Computed values

rVV10 run on MgGeSe2 in P-6m2 finished: density of states within about 0.2 eV of the Fermi level = 0.431 states/eV per atom
DFT (LDA) run on ordered FeS0.25Te0.75 in Amm2 finished: density of states within about 0.2 eV of the Fermi level = 0.852 states/eV per atom, spin polarisation near the Fermi level = 5.55 %, largest spin moment on one atom = 2.126 μB
PET-OMat-S (machine-learned potential) run on HfNbTi2O8 in Cmm2 finished: lowest optical phonon at the zone centre (negative if imaginary) = 103.1 cm⁻¹
DFT-PBE run on lanthanum lutetium oxide in P3m1 finished: lowest optical phonon at the zone centre (negative if imaginary) = 93.94 cm⁻¹
MACE-MPA-0 (machine-learned potential) run on ZrSiO4 in F-43m finished: volume = 24.1 Å³ per atom [observed: ZrSiO4 (I41/amd): volume 10.95 Å³/atom (diffraction)]
PW91 run on iron(II) fluoride in P42/mnm finished: calculated band gap = 0.47 eV
optB88-vdW run on SrH4O3 in Pmc21, biaxially strained by -1.6% in the (100) plane finished: volume = 9.0 Å³ per atom
MACE-MPA-0+D3(BJ) (machine-learned potential) run on sodium manganese dioxide in P-1, biaxially strained by -3% in the (001) plane finished: volume = 10.6 Å³ per atom [observed: unstrained NaMnO2 (C2/m): volume 10.70 Å³/atom (diffraction)]
DFT-PBE run on Ti4Si3Ge in P2/m, +1.5% uniaxial strain along [100] finished: lattice constant a = 4.430 Å, lattice constant b = 3.646 Å, lattice constant c = 7.563 Å, density = 4.754 g/cm³, mean distance to the nearest neighbour = 2.613 Å, shortest distance from Si to its first shell of neighbours = 2.589 Å
DFT-PBEsol run on WTiO4 in Cmmm, ε_biax = +3% in the (010) plane, all other strains zero finished: density of states within about 0.2 eV of the Fermi level = 0.676 states/eV per atom, energy relative to the unstrained cell = 38.19 meV/atom, mean in-plane stress, positive in tension = 17.52 GPa
DFT-PBE run on RbK2Mn2F7 in I4/mmm, biaxially strained by +1.5% in the (001) plane (remark: not the ground state) finished: lowest optical phonon at the zone centre (negative if imaginary) = 55.67 cm⁻¹
DFT (r2SCAN) run on NaY2FeO6 in R-3 finished: density = 5.034 g/cm³, mean distance to the nearest neighbour = 1.962 Å, lattice constant a = 5.601 Å, lattice constant c = 12.85 Å, mean distance from the Y site to its 3 nearest neighbours = 2.232 Å
DFT-PBE run on Li6MgI8 in Fm-3m finished: calculated band gap = 3.56 eV
DFT-PBEsol run on Mn2AgAl in P4/mmm, ↑↓↑↓ spin stacking of (100) planes finished: net magnetic moment = 0.00 μB per atom
TPSS run on cesium silver antimony chloride double perovskite in Fm-3m, +3.6% shear, axes [110] and [001] (remark: doubtful) finished: mean electron effective mass = 0.36 electron masses
mBJ run on SrMgNi4O8 in I-4m2, ferromagnetic order finished: largest spin moment on one atom = 1.071 μB
DFT (r2SCAN) run on Ti5V3Si8 in Cmmm, +1% [001] uniaxial strain finished: longest distance from Si to its first shell of neighbours = 2.867 Å
SevenNet-0 (machine-learned potential) run on hcp copper, biaxially strained by +0.8% in the (0001) plane (remark: without LO-TO splitting) finished: highest zone-center phonon frequency = 239 cm⁻¹
DFT-PBEsol run on YGa2 in P6/mmm finished: density of states within about 0.2 eV of the Fermi level = 0.418 states/eV per atom, mean Fermi velocity = 6.431 10⁵ m/s
DFT (r2SCAN) run on MgAgCoF6 in P-31c finished: largest spin moment on one atom = 3.180 μB
MACE-MPA-0 (machine-learned potential) run on SmPd2Ga2 in I4/mmm, -2.4% [100] uniaxial strain finished: energy relative to the unstrained cell = 1.398 meV/atom, uniaxial stress, positive in tension = -0.919 GPa
DFT-PBEsol run on YScO3 in P3m1 finished: formation energy = -3.57 eV per atom
DFT-PBEsol run on ScBi2FeO6 in R3, +1.5% uniaxial strain along [0001] (remark: not the ground state) finished: largest spin moment on one atom = 3.681 μB, energy relative to the unstrained cell = 1.061 meV/atom, uniaxial stress, positive in tension = 1.715 GPa
SevenNet-0 (machine-learned potential) run on AuCuSn2 in Imm2 finished: shear modulus (Hill average) = 10.60 GPa, Young's modulus (Hill average) = 30.33 GPa, Poisson's ratio (Hill average) = 0.431, longitudinal speed of sound in a polycrystal = 3.020 km/s, transverse speed of sound in a polycrystal = 1.052 km/s, elastic Debye temperature = 127.8 K
MACE-MPA-0 (machine-learned potential) run on CuGaOS in P3m1 finished: elastic constant C44 = 18.01 GPa, Poisson's ratio (Hill average) = 0.429
DFT-PBEsol run on KBiSn2O6 in P4/mmm (remark: doubtful) finished: volume = 13.2 Å³ per atom
DFT (r2SCAN) run on tungsten ditelluride, nanosheet finished: density of states within about 0.2 eV of the Fermi level = 0.125 states/eV per atom
DFT-PBEsol run on Ge3C5 in P-43m, lattice parameters set to Si3C5 values finished: lowest optical phonon at the zone centre (negative if imaginary) = 226.3 cm⁻¹
DFT (r2SCAN) run on Ag6Ti2MnF18 in P-3m1 finished: net magnetic moment = 0.11 μB per atom
DFT (r2SCAN) run on TiTaO4 in Cmmm (remark: doubtful: it includes the strain energy of another functional's geometry) finished: formation energy = -3.11 eV per atom
DFT-PBEsol run on Al5InAs6 in P31m finished: density = 4.099 g/cm³, mean distance to the nearest neighbour = 2.466 Å, lattice constant a = 7.011 Å, lattice constant c = 6.656 Å, mean distance from the As site to its 4 nearest neighbours = 2.486 Å
PET-OMat-S (machine-learned potential) run on CdPbS2 in P3m1 (remark: without LO-TO splitting) finished: highest zone-center phonon frequency = 261 cm⁻¹